formula, symmetry, system, expt., functional, remark, result
Rb3AlH6, Fm-3m, -, -, r²SCAN, without LO-TO splitting, top zone-centre optical mode 1585 1/cm
Zr4AsC2S, P-6m2, -, -, r²SCAN, -, E_form -1.38 eV atom⁻¹
antiperovskite Na3TeH, -, -, -, HSE12, -, theoretical direct band gap 4.036 eV
La3PS2, Immm, on the lattice of Y3PS2, -, r²SCAN, -, average DOS within approximately ±0.2 eV of the Fermi level 0.347 states/eV per atom
Cs2MoO2S2, C2/c, "-3.6% biaxial strain in the (001) plane, other dimensions held", -, HSE06, -, theoretical band gap E_g 3.15 eV
Sc3S4, C2/m, -, -, HSE06, -, theoretical band gap E_g 0.00 eV
CaYPdAg, F-43m, -, -, PBEsol, -, lowest ω_opt(Γ) (< 0 if imaginary) 67.04 1/cm; electron-phonon coupling parameter 0.304; average distance an electron travels between collisions at 300 K 9.337 nm
ScPdSi, P-62m, -, "ScPdSi (orthorhombic TiNiSi type, Pnma): Debye temperature = 354 K (calorimetric, heat capacity)", PBEsol, -, elastic stiffness c33 202.1 GPa; elastic stiffness c44 88.93 GPa; Poisson's ratio (Hill) 0.286; polycrystalline longitudinal sound velocity 6.239 km s⁻¹; transverse sound velocity v_t of the polycrystalline aggregate 3.417 km s⁻¹; Debye temperature from elastic wave velocities 450.3 K
Rb2NbSeCl5, I4mm, at 2 GPa, -, r2SCAN+D3(BJ), -, volume per atom 25.9 Å^3/atom
GaAl4N2P3, I-4m2, -, -, r2SCAN+SOC, -, E_form -0.77 eV atom⁻¹
Ru3ZnGa2, P4/mmm, -, -, PBEsol, -, lowest ω_opt(Γ) (< 0 if imaginary) 114.2 1/cm
NbV3O10, Pm, -, -, r2SCAN+D3(BJ), -, E_form -2.52 eV atom⁻¹
Ti2S, P63/mmc, -, -, HISS, -, average DOS within approximately ±0.2 eV of the Fermi level 0.384 states/eV per atom
MgCd7SSe7, P3m1, -, -, LDA, doubtful: it includes the strain energy of another functional's geometry, E_form -0.61 eV atom⁻¹
SrCuIn2Ge, I4mm, -, -, MS2, doubtful: it includes the strain energy of another functional's geometry, E_form -0.37 eV atom⁻¹
Be2SnSiP4, I-4, -, -, PET-OMAD-S (machine-learned potential), -, volume per atom 18.0 Å^3/atom
Pb4GeCSn2, R3m, -, -, r2SCAN+rVV10, -, theoretical band gap E_g 0.00 eV
InScAl3N5, R3m, -1.2% uniaxial strain along [0001], -, r²SCAN, -, length of lattice vector a 3.251 Å; unit cell dimension c 39.73 Å; ρ_calc 4.257 g/cc; average nearest-neighbor distance ⟨d_NN⟩ 1.932 Å; smallest first-neighbour distance of scandium 2.026 Å; largest Sc–ligand distance in the first coordination shell 2.117 Å
Ga4Se3S, P63mc, -, -, rVV10, -, lowest ω_opt(Γ) (< 0 if imaginary) 12.51 1/cm
YTi2Rh3, P4/mmm, on the lattice of YHf2Rh3, -, MS-B86bl, -, theoretical band gap E_g 0.00 eV
Li2Al, Cmmm, -, -, HSE06, -, lowest ω_opt(Γ) (< 0 if imaginary) 104.8 1/cm
rutile-type zirconia, -, +1% biaxial strain in the (001) plane, -, r²SCAN, -, strain along the (001) plane normal -0.620 %
MgZn4Se3Te2, R3m, -, -, PET-MAD-S 1.6 (machine-learned potential), -, bulk modulus B 51 GPa
KIrSe2, R3m, -, -, HSE06, -, theoretical direct band gap 2.080 eV; m_h* (harmonic average over directions) 0.993 m_0
calcium ferrite-type strontium scandate, -, -, -, r²SCAN, -, volume per atom 12.5 Å^3/atom
Ca2MgAl6C6, P-31m, -, -, PET-MAD-S 1.6 (machine-learned potential), -, E_form -0.31 eV atom⁻¹
Sc4C2SbP, P-6m2, -, -, PBEsol, -, theoretical band gap E_g 0.00 eV
SrRu2O6, P-31m, -, -, r²SCAN, -, volume per atom 13.6 Å^3/atom
InGa3S2Te4, P1, -, -, HSE06, -, theoretical band gap E_g 2.25 eV
silica, Ibam, "-3.6% biaxial strain in the (010) plane, other dimensions held", -, non-SCC DFTB (tight binding), -, energy relative to the unstrained structure 9.208 meV atom⁻¹; average in-plane stress (tensile positive) -3.261 GPa
Co3CuN, Pm-3m, -, -, PBEsol, -, lowest ω_opt(Γ) (< 0 if imaginary) 144.7 1/cm
Ba2MnZn2P2O2, I4/mmm, -, -, PBEsol, -, theoretical band gap E_g 0.00 eV